Calculated properties

DFT (PBEsol) run on tetragonal Mo₂RuAl₅ (#123), silver on the ruthenium site (Ag_Ru), sublattice concentration 1/4 finished: substitution energy = 0.17 eV
r2SCAN meta-GGA run on cubic MgRhCoSi (#216) finished: formation energy = -0.49 eV per atom
r2SCAN+rVV10 run on wolframite-type NiMoO₄, bismuth on the molybdenum site (Bi_Mo), sublattice concentration 1/8 (remark: not the ground state) finished: theoretical widest gap near the Fermi level = 0.928 eV, theoretical gap between filled and empty levels = 0.000 eV [experimental value: undoped NiMoO4 (P2/c): band gap 1.7 eV (polycrystal, 295 K, optical reflectance edge)]
DFT (PBEsol) run on rhombohedral BaTl₂Cr₂O₈ (#166), neutral missing thallium atom (V_Tl), cell size N_atoms = 26 (remark: doubtful) finished: net spin moment of the cell = 0.122 μB, largest spin moment on one atom = 0.043 μB
PET-OMat-S+D3(BJ) (machine-learned potential) run on triclinic VSeSN₃Cl₂ (#2) finished: formation energy = -0.30 eV per atom
r2SCAN meta-GGA run on KCrS2 (P-3m1), (10-10) surface, 6.2 Å film finished: largest spin moment on one atom = 3.098 μB
HSE06 hybrid DFT run on tetragonal NbPt₃Al₂ (#123), (101) slab, 10.9 Å thin film (remark: doubtful: it includes the strain energy of another functional's geometry) finished: surface energy = 2.03 J/m²
r2SCAN meta-GGA run on trigonal HfTiAsP (#164), (112̄0) slab, 9.0 Å thin film finished: density of states within about 0.2 eV of the Fermi level = 0.508 states/eV per atom
BEEF-vdW run on orthorhombic Ta₃B₄ (#71), calcium on the tantalum site (Ca_Ta) (7-fold site), sublattice concentration 1/15 finished: density of states within about 0.4 eV of the Fermi level = 0.229 states/eV per atom
HSE06 hybrid DFT run on tetragonal Pd₂AgGa (#123), (110) slab, 4.1 Å thin film (remark: doubtful) finished: density of states within about 0.2 eV of the Fermi level = 0.442 states/eV per atom
HSE06 hybrid DFT run on hexagonal Ti₄AuGaC₂ (#187) finished: density of states within about 0.4 eV of the Fermi level = 0.425 states/eV per atom
HSE06 hybrid DFT run on orthorhombic GaBiO₄ (#65), (100) slab, 9.9 Å thin film finished: electron affinity = 7.55 eV
r2SCAN meta-GGA run on rhombohedral CdSbO₃ (#146), indium on the cadmium site (In_Cd) (site 1 of 2), sublattice concentration 1/8 finished: theoretical widest gap near the Fermi level = 1.258 eV, theoretical gap between filled and empty levels = 0.000 eV
HSE06 hybrid DFT run on hexagonal Mg₆ZnIn₂ (#189), copper on the magnesium site (Cu_Mg) (12-fold site), sublattice concentration 1/18 finished: density of states within about 0.4 eV of the Fermi level = 0.341 states/eV per atom
DFT-LDA run on tetragonal Zr₄Ag₃ (#139) finished: density of states within about 0.2 eV of the Fermi level = 0.595 states/eV per atom
DFT (PBEsol) run on tetragonal SrCuCrAs₂ (#119) finished: lowest optical phonon at the zone centre (negative if imaginary) = 92.36 cm⁻¹
r2SCAN meta-GGA run on monoclinic La₂Pt₃Zn₂ (#11), gallium on the zinc site (Ga_Zn), sublattice concentration 1/8 finished: density of states within about 0.4 eV of the Fermi level = 0.507 states/eV per atom
TASK run on monoclinic PbHfO₃ (#11), (010) slab, 8.6 Å thin film finished: electron affinity = 0.97 eV
r2SCAN+rVV10 run on NbTe₂, iron on the niobium site (Fe_Nb) in a sheet, sublattice concentration 1/12 (remark: doubtful: it includes the strain energy of another functional's geometry) finished: substitution energy = 0.83 eV
HSE06 hybrid DFT run on cubic Fr₂ScAgCl₆ (#225), (110) slab, 11.0 Å thin film finished: mean distance to the nearest neighbour = 2.746 Å, distance between the film's outermost nuclei = 10.91 Å, shortest distance between two atoms = 2.376 Å
GAM run on CuZnP2O7 (C2), neutral P vacancy, 33-atom cell finished: net spin moment of the cell = 6 μB, largest spin moment on one atom = 1.379 μB
N12 run on TiSnS4 (P3m1), neutral S-on-Sn antisite (site 2 of 2), 36-atom cell finished: theoretical widest gap near the Fermi level = 0.441 eV, theoretical gap between filled and empty levels = 0.441 eV
rev-vdW-DF2 run on hexagonal Mo₂GaB (#194), neutral missing molybdenum atom (V_Mo), cell size N_atoms = 32 finished: density of states within about 0.4 eV of the Fermi level = 0.447 states/eV per atom
HISS+SOC run on trigonal Y₃Sb₂Se (#164) finished: theoretical band gap = 0.00 eV
r2SCAN meta-GGA run on tetragonal Mo₅Al₃ (#140), (001) slab, 4.4 Å thin film finished: density of states within about 0.2 eV of the Fermi level = 0.845 states/eV per atom
vdW-DF2 run on Ag3ZnAl6 (P-3m1), (10-10) surface, 10.2 Å film finished: density of states within about 0.2 eV of the Fermi level = 0.344 states/eV per atom
DFT (PBEsol) run on rhombohedral Ti₃Mn₃Cr₂ (#166) finished: formation energy = -0.17 eV per atom
r2SCAN meta-GGA run on tetragonal CdSnBi₂ (#122) finished: lattice constant a = 6.764 Å, lattice constant c = 13.38 Å, density = 7.044 g/cm³, mean distance to the nearest neighbour = 2.912 Å, shortest distance between two atoms = 2.905 Å
r2SCAN meta-GGA run on monoclinic CsRbPdSe₂ (#12) finished: formation energy = -1.05 eV per atom
DFT (PBEsol) run on PtPdAuBi (F-43m), neutral Au vacancy, 32-atom cell, from the pure elements finished: formation energy = 0.78 eV
HISS run on orthorhombic CdHgS₂ (#33), zinc on the mercury site (Zn_Hg), sublattice concentration 1/8 finished: theoretical widest gap near the Fermi level = 1.915 eV, theoretical gap between filled and empty levels = 1.915 eV
DFT-LDA run on cinnabar (HgS), molybdenum on the mercury site (Mo_Hg), sublattice concentration 1/12 (remark: doubtful: it includes the strain energy of another functional's geometry) finished: substitution energy = 1.04 eV